1. Y7BeIn8Te16 (C2): r²SCAN incompressibility 31 GPa
2. Ba3ZrTi2O9 (P63/mmc), (10-11) face: r²SCAN surface energy 1.29 J/m^2
3. La15YMo8O48 (Cm): HSE06 calculated band gap with SOC 5.00 eV, density 5.31 g cm⁻³, decomposition energy ΔEd (compound minus competing phases) 64 meV per atom
4. zirconium tritelluride (P21/m), scheme: MBD-FI, parts: layers: HSE06+MBD-FI (on r2SCAN+D4's structures) HSE06+MBD-FI exfoliation energy 22.7 meV/Å²
5. PrMg5 (P6/mmm): r²SCAN mean atomic volume 25.7 Å3/atom
6. Sc2MgN (P63/mmc): LDA mean atomic volume 16.9 Å3/atom
7. Sr2Ga2O5 (Ima2): r2SCAN+rVV10 density 5.55 g cm⁻³, decomposition energy ΔEd (compound minus competing phases) 14 meV per atom, cohesive energy 5.32 eV per atom
8. Sr7Mo4O19 (C2/m): HSE06 calculated minimum direct band gap 3.47 eV, calculated band gap with SOC 3.43 eV
9. PrPdIn5 (P4/mmm), (112) surface: r²SCAN surface energy 0.72 J/m^2
10. Ga24Ge5O45(CO3) (P1), spin polarization neglected: r2SCANh calculated bandgap 3.18 eV
11. Ga2SnTe (I-42d): HSE06 with spin-orbit coupling HSE06+SOC band gap 0.51 eV, E_inv (HSE06, negative for inverted bands) 0.51 eV
12. Nd2Ti2O5Se2 (I4/mmm): HSE06 (remark: 4f levels left out) calculated minimum direct band gap 1.29 eV, calculated band gap with SOC 1.11 eV
13. Li2CuAs (P63/mmc), (11-20) face, slab: large: r²SCAN DFT-r2SCAN adsorption energy of atomic chlorine -2.04 eV
14. Mg3RhIn (Cmcm): r²SCAN formation energy per atom -0.38 eV per atom
15. Zr3Se3S (Cm): r2SCAN+rVV10 incompressibility 87 GPa
16. Ca3Ga2N4 (C2/c), (101) surface, against: water: r2SCAN+rVV10 semi-local DFT ionization potential (IP) 3.25 eV, electron affinity (semilocal DFT) 0.69 eV
17. Ba4Mg(CN2)4F2 (I-4): HSE06 calculated minimum direct band gap 4.99 eV, calculated band gap with SOC 4.92 eV, density 3.78 g cm⁻³, decomposition energy ΔEd (compound minus competing phases) 93 meV per atom
18. brownmillerite-type dicalcium aluminate: PBEsol ΔSCF, scaled to measurement estimated energy of the first Ce³⁺ 4f–5d absorption band 3.53 eV
19. monoclinic calcium acetylide-III: r2SCAN+rVV10 formation energy per atom -0.14 eV per atom [experimental value: CaC2 (C11, I4/mmm): formation enthalpy -59.8 kJ/mol (298 K)]
20. ordered GaSb0.5P0.5 (I-42d): r²SCAN incompressibility 68 GPa
21. orthorhombic copper germanium selenide: r²SCAN mean atomic volume 21.6 Å3/atom [experimental value: Cu2GeSe3 (Cc): volume 21.48 Å³/atom (293 K, diffraction)]
22. MnGaSn (I4/mmm): r²SCAN mean E_vac for a set of vacancies 0.95 eV
23. Gd2Pd2In (P4/mbm), (201) surface: r²SCAN work function 3.45 eV
24. Ti2Se (Pnma): r²SCAN density 5.96 g cm⁻³, decomposition energy ΔEd (compound minus competing phases) 6 meV per atom, cohesive energy 4.89 eV per atom, density of states at the Fermi level 0.70 per eV per atom